First-principles data

- rhombohedral LaAlO3: PET-OMAD-S (machine-learned potential) average lattice thermal conductivity at 300 K 5.975 W/(m K), basal-plane (⊥ c) lattice thermal conductivity at T = 300 K 5.709 W/(m K), c-axis lattice thermal conductivity at 300 K 6.508 W/(m K), direction-averaged lattice contribution to the thermal conductivity at 300 K with every element isotopically pure 5.980 W/(m K) [measured: thermal conductivity 9 W/(m K) (295 K), thermal conductivity 11.5 W/(m K) (295 K, dc heated bar)]
- c-BN, +2.4% uniaxial strain parallel to [110]: PET-OMat-S (machine-learned potential) average lattice thermal conductivity at 300 K 678.9 W/(m K), direction-averaged lattice contribution to the thermal conductivity at 300 K with every element isotopically pure 1404 W/(m K) [measured: unstrained BN (cubic, F-43m): thermal conductivity 740 W/(m K) (296 K)]
- hawleyite (CdS): PET-OMat-S+D3(BJ) (machine-learned potential) average lattice thermal conductivity at 300 K 15.55 W/(m K), direction-averaged lattice contribution to the thermal conductivity at 300 K with every element isotopically pure 16.49 W/(m K) [measured: CdS (P63mc): thermal conductivity 15.9 W/(m K) (287 K)]
- wurtzite AlN in P63mc, -1% biaxial strain in the (0001) plane: GGA-PBEsol average lattice thermal conductivity at 300 K 338.5 W/(m K), basal-plane (⊥ c) lattice thermal conductivity at T = 300 K 349.8 W/(m K), c-axis lattice thermal conductivity at 300 K 316.0 W/(m K), direction-averaged lattice contribution to the thermal conductivity at 300 K with every element isotopically pure 339.0 W/(m K) [measured: unstrained AlN (2H, P63mc): thermal conductivity 2.85 W/(cm K); unstrained AlN (P63mc): thermal conductivity 285 W/(m K) (295 K); unstrained AlN (wurtzite, P63mc): thermal conductivity 180 W/(m K) (ceramic)]
- gallium chloride (GaCl3) in R-3c, No. 167: GGA-PBEsol (remark: doubtful) average lattice thermal conductivity at 300 K 2.017 W/(m K), basal-plane (⊥ c) lattice thermal conductivity at T = 300 K 1.714 W/(m K), c-axis lattice thermal conductivity at 300 K 2.624 W/(m K), direction-averaged lattice contribution to the thermal conductivity at 300 K with every element isotopically pure 2.024 W/(m K)
- rutile MgF2 in P42/mnm, No. 136, under an applied pressure of 6 GPa: PET-OMat-S (machine-learned potential) average lattice thermal conductivity at 300 K 20.47 W/(m K), basal-plane (⊥ c) lattice thermal conductivity at T = 300 K 17.09 W/(m K), c-axis lattice thermal conductivity at 300 K 27.24 W/(m K), direction-averaged lattice contribution to the thermal conductivity at 300 K with every element isotopically pure 20.74 W/(m K) [measured: MgF2 (P42/mnm) at ambient pressure: thermal conductivity 14.6 W/(m K) (Kodak Irtran 1), thermal conductivity 21 W/(m K) (single crystal, in the basal plane); MgF2 (rutile, P42/mnm) at ambient pressure: thermal conductivity 21 W/(m K) (single crystal, along c, 300 K)]
- potassium zinc antimonide (KZnSb) in P-6m2, No. 187, +1.5% isotropic strain within the (0001) plane: PET-MAD-S 1.6 (machine-learned potential) average lattice thermal conductivity at 300 K 3.971 W/(m K), basal-plane (⊥ c) lattice thermal conductivity at T = 300 K 5.378 W/(m K), c-axis lattice thermal conductivity at 300 K 1.157 W/(m K), direction-averaged lattice contribution to the thermal conductivity at 300 K with every element isotopically pure 4.060 W/(m K)
- gallium aluminum phosphide (GaAl2P3) in P3m1, No. 156: PET-OMAD-S (machine-learned potential) average lattice thermal conductivity at 300 K 43.08 W/(m K), basal-plane (⊥ c) lattice thermal conductivity at T = 300 K 48.15 W/(m K), c-axis lattice thermal conductivity at 300 K 32.96 W/(m K), direction-averaged lattice contribution to the thermal conductivity at 300 K with every element isotopically pure 44.03 W/(m K)
- rutile SnO2 in P42/mnm, No. 136, +3% isotropic strain within the (001) plane: PET-MAD-S 1.6 (machine-learned potential) average lattice thermal conductivity at 300 K 36.74 W/(m K), basal-plane (⊥ c) lattice thermal conductivity at T = 300 K 26.94 W/(m K), c-axis lattice thermal conductivity at 300 K 56.35 W/(m K), direction-averaged lattice contribution to the thermal conductivity at 300 K with every element isotopically pure 38.83 W/(m K) [measured: unstrained SnO2 (P42/mnm): thermal conductivity 0.311 W/(cm K) (ceramic, 315 K, 98 wt% SnO2, bulk density 6.5 g/cm3), thermal conductivity 98 W/(m K) (along c, 300 K); unstrained SnO2 (rutile, P42/mnm): thermal conductivity 55 W/(m K) (in the basal plane)]
- 6H-SiC, -1.5% uniaxial strain parallel to [0001]: PET-OMat-S (machine-learned potential) average lattice thermal conductivity at 300 K 350.6 W/(m K), basal-plane (⊥ c) lattice thermal conductivity at T = 300 K 387.7 W/(m K), c-axis lattice thermal conductivity at 300 K 276.5 W/(m K), direction-averaged lattice contribution to the thermal conductivity at 300 K with every element isotopically pure 394.1 W/(m K) [measured: unstrained SiC (6H, P63mc): thermal conductivity 4.9 W/(cm K), or 490 W/(m K) (298 K), thermal conductivity 490 W/(m K) (single crystal, in the basal plane, 300 K, high purity), thermal conductivity 273 W/(m K) (single crystal, along c, 300 K, semi-insulating)]
- beryllium telluride (BeTe) in F-43m, No. 216: GGA-PBEsol average lattice thermal conductivity at 300 K 85.99 W/(m K), direction-averaged lattice contribution to the thermal conductivity at 300 K with every element isotopically pure 177.1 W/(m K)
- Ca2PI in R-3m, No. 166: PET-OMat-S (machine-learned potential) average lattice thermal conductivity at 300 K 2.333 W/(m K), basal-plane (⊥ c) lattice thermal conductivity at T = 300 K 2.746 W/(m K), c-axis lattice thermal conductivity at 300 K 1.505 W/(m K), direction-averaged lattice contribution to the thermal conductivity at 300 K with every element isotopically pure 2.343 W/(m K)